Calculated properties

When the (100) surface of CsNa2BO3 (Pmmn) (8.8 Å film) is calculated with PBE+D3(BJ), the electron affinity is 2.3 eV.
We ran rev-vdW-DF2 on neutral antisite tellurium on the niobium sublattice (Te_Nb) in hexagonal NbWTe₄ (P-6m2, No. 187) (24 atoms/cell) and found that its mean outward shift of the defect site's first shell of neighbours is 0.274 Å and its largest shift of a host atom is 0.612 Å.
When antifluorite Be2B (Fm-3m) is calculated with PET-OMat-S (machine-learned potential), the volume is 8 Å³ per atom. In experiments on it, the volume is 8.49 Å³/atom (diffraction).
We ran DFT (PBE) on orthorhombic Ta₂O₅(110) (Cmmm, No. 65) (d_slab = 3.7 Å) and found that its electron affinity is 4.0 eV. In the lab, Ta2O5 (phase not stated) shows an electron affinity of 3.3 eV.
When tetragonal CoGa₂(001) (P4/mmm, No. 123) (d_slab = 5.7 Å) is calculated with DFT (PBE), the work function is 4.3 eV.
When ZrTiSi4 (Amm2) is calculated with DFT (r2SCAN), the lattice constant a is 3.612 Å, the lattice constant b is 3.604 Å and the lattice constant c is 14.27 Å.
When a sheet of monoclinic SnGeSb₄Te₈ (Cm, No. 8) (thickness 1 layer) is calculated with PBE+D3(BJ) (remark: doubtful), the ionization potential is 5.0 eV.
When trigonal AgCuCl₂(11-20) (P3m1, No. 156) (d_slab = 5.9 Å) is calculated with DFT (PBE), the electron affinity is 4.0 eV.
We ran DFT (PBEsol) on tetragonal ordered Sn₀.₅Ge₀.₂₅Si₀.₂₅ (P-4m2, No. 115) and found that its formation energy is 0.1 eV per atom.
When monoclinic ordered Sn₀.₅Ge₀.₅O₂(001) (P2/c, No. 13) (d_slab = 7.6 Å) is calculated with hybrid DFT (HSE06), the ionization potential is 8.6 eV.
We ran rSCAN on rhombohedral ordered Ga₀.₅Al₀.₅N(11-20) (R3m, No. 160) (d_slab = 7.9 Å) and found that its ionization potential is 5.9 eV.
When orthorhombic ordered W₀.₅Mo₀.₅ (Cmmm, No. 65) is calculated with vdW-DF-C09 (remark: doubtful), the density of states within about 0.4 eV of the Fermi level is 0.556 states/eV per atom.
We ran revPBE on the (0001) surface of corundum-type In2O3 (R-3c) (7.3 Å film) (remark: doubtful: it includes the strain energy of another functional's geometry) and found that its surface energy is 0.9 J/m².
When orthorhombic LaScO₃(001) (Pnma, No. 62) (d_slab = 5.6 Å) is calculated with PET-OMat-S+D3(BJ) (machine-learned potential), the surface energy is 1.4 J/m².
We ran DFT (PBEsol) on the (11-20) surface of HfNbCN (P3m1) (4.6 Å film) and found that its density of states within about 0.2 eV of the Fermi level is 0.753 states/eV per atom.
When a neutral silicon monovacancy (V_Si) (next to 6 Hf and 2 Si) in ZrSi2-type HfSi₂ (30 atoms/cell) is calculated with optB88-vdW, the density of states within about 0.4 eV of the Fermi level is 0.241 states/eV per atom.
When monoclinic AgPS₃(010) (C2/m, No. 12) (d_slab = 10.1 Å) is calculated with RPBE, the electron affinity is 3.5 eV.
We ran DFT (PBEsol) on the (11-20) surface of Pb2SSe (P3m1) (4.2 Å film) and found that its surface energy is 0.3 J/m².
We ran DFT (PBEsol) on a neutral iron monovacancy (V_Fe) in orthorhombic Fe₂PtNi (Cmmm, No. 65) (32 atoms/cell) and found that its density of states within about 0.4 eV of the Fermi level is 0.859 states/eV per atom, its spin polarisation near the Fermi level is -35.85 %, its net spin moment of the cell is 48.56 μB and its largest spin moment on one atom is 2.815 μB.
We ran DFT (PBEsol) on monoclinic In₃Ga₃P₃Sb₂As (Cm, No. 8) and found that its density is 5.168 g/cm³, its mean distance to the nearest neighbour is 2.482 Å, its lattice constant a is 21.64 Å, its lattice constant b is 4.156 Å, its lattice constant c is 6.895 Å and its β of the conventional cell is 90.00 °.
When strontium replacing potassium (Sr_K) in phase III KNO₃ (1 out of 7) is calculated with DFT (PBE) (remark: doubtful), the net spin moment of the cell is 0.469 μB and the largest spin moment on one atom is 0.044 μB.
We ran PET-OMat-S (machine-learned potential) on the (100) surface of TiGaSb (Fdd2) (3.9 Å film) and found that its surface energy is 1.0 J/m².
We ran PET-OMat-S (machine-learned potential) on ScAl3N4 (P-43m) and found that its energy of mixing from AlN and ScN in the F-43m structure is 89.33 meV/atom.
When arsenic replacing tin (As_Sn) (site 1 of 3) in orthorhombic ordered Sn₀.₃₇₅Si₀.₆₂₅ (Pmm2, No. 25) (1 out of 12) is calculated with DFT (r2SCAN), the lattice constant a is 4.088 Å, the lattice constant b is 4.156 Å, the lattice constant c is 11.67 Å, the mean distance from the doped site to its 4 nearest neighbours is 2.473 Å and the change in volume per atom is -1.517 %.
We ran rSCAN on a neutral Sn-on-Pt antisite in LiCdPtSn (F-43m) (32-atom cell, from the pure elements) (remark: doubtful: it includes the strain energy of another functional's geometry) and found that its formation energy is 2.7 eV.
We ran DFT (PBE) on tetragonal GeO₂ (I4₁/amd, No. 141) and found that its theoretical band gap is 2.9 eV. As measured, GeO2 (rutile, P42/mnm) has a band gap of 4.68 eV (10 K, optical absorption).
We ran DFT (r2SCAN) on a (311) film of Rh (about 11 Å thick, with Co for the outermost Rh) and found that its net magnetic moment is 0.6 μB per atom.
When monoclinic PtNiAl₂(100) (P2₁, No. 4) (d_slab = 9.5 Å) is calculated with DFT (PBEsol), the mean distance to the nearest neighbour is 2.454 Å, the distance between the film's outermost nuclei is 7.729 Å and the shortest distance between two atoms is 2.413 Å.
We ran DFT (PBEsol) on Ga substituting for Ge in Ru2GeSi (P4/mmm) (1 in 8) and found that its substitution energy is -0.4 eV.
When a sheet of trigonal FeCl₃ (P312, No. 149) (thickness 1 layer) is calculated with rev-vdW-DF2, the cleavage energy is 0.2 J/m².
When AlGa3O6 (Cm) is calculated with DFT (PBEsol), the volume is 10 Å³ per atom.
We ran DFT (PBE) on arsenic replacing germanium (As_Ge) (next to 3 Ge and 1 Si) in trigonal GeSi₂ (P3m1, No. 156) (1 out of 12) and found that its theoretical widest gap near the Fermi level is 0.392 eV and its theoretical gap between filled and empty levels is 0.000 eV.